| Formula | Symmetry | Case | Functional | Remark | Theoretical band gap [eV] | experiment |
|---|---|---|---|---|---|---|
| Ge | R-3m | - | AM05 | - | 0.00 | - |
| (110)-oriented Fe4Pd5 surface | I4/mmm | film thickness 11.3 Å | PBEsol | - | 0.00 | - |
| Pb2SeTe | P2/m | (110) surface, 3.8 Å film | HSE06 | - | 0.85 | bulk PbSe0.5Te0.5 (alloy, Fm-3m): band gap 0.3 eV (300 K, optical gap) |
| LaSc2Al3 | P4/mmm | (110) surface, 4.9 Å film | HSE12s+SOC | - | 0.00 | - |
| (001)-oriented WPt12 surface | Im-3 | film thickness 3.7 Å | HSE06 | - | 0.00 | - |
| (110)-oriented CsCl-type LiTl surface | - | film thickness 21.7 Å | LDA | - | 0.00 | - |
| Ti5NbIr6 | Immm | - | r²SCAN+SOC | - | 0.00 | - |
| (110)-oriented Au8Ag3Ga2 surface | Cmmm | film thickness 13.9 Å | PBEsol | - | 0.00 | - |
| Fe2AgS3 | - | (001)-oriented film, approx. thickness 11 Å, Te instead of the outermost S | PBEsol | doubtful | 0.00 | - |
| Ca2PtLi | Cm | - | HSE06 | - | 0.00 | - |
| ordered ZrSn0.25Si0.25Ge0.5 | Cm | - | PBEsol | - | 0.00 | - |
| (11-20)-oriented ZnSe surface | R3m | film thickness 6.0 Å | HISS | - | 3.51 | bulk ZnSe (F-43m): band gap 2.8 eV (0 K) |
| (110)-oriented Y5Cu4Al surface | P4/mmm | film thickness 4.9 Å | HSE06 | - | 0.00 | - |
| LiLuS2 | R-3m | - | r²SCAN+rVV10 | - | 2.30 | - |
| ZrTe2 | R-3m | 2D sheet, 2 ML | r²SCAN+D3(BJ) | - | 0.00 | - |
| (010)-oriented Ti3MoSi4 surface | Cmc2_1 | film thickness 9.9 Å | HISS+SOC | - | 0.00 | - |
| SrMg5Te5Se | Cm | - | GW (G0W0@HSE06) | - | 2.01 | - |
| ZrRu2SiGe | I4mm | - | PBEsol+DMFT | - | 0.00 | - |
| VFe2Pt3 | P4/mmm | - | HSE06 | - | 0.00 | - |
| V2WGe6 | C222 | - | vdW-DF3-opt1 | - | 0.00 | - |
| BaSnS3 | Pnma | - | mBEEF | - | 1.27 | - |
| (110)-oriented V2Pt3 surface | I4/mmm | film thickness 3.8 Å | HSE06 | - | 0.00 | - |
| Mn2Al | Fmmm | - | HSE06 | - | 0.00 | - |
| YSc2S3 | P-3m1 | (10-10) surface, 9.6 Å film | r2SCAN | - | 0.00 | - |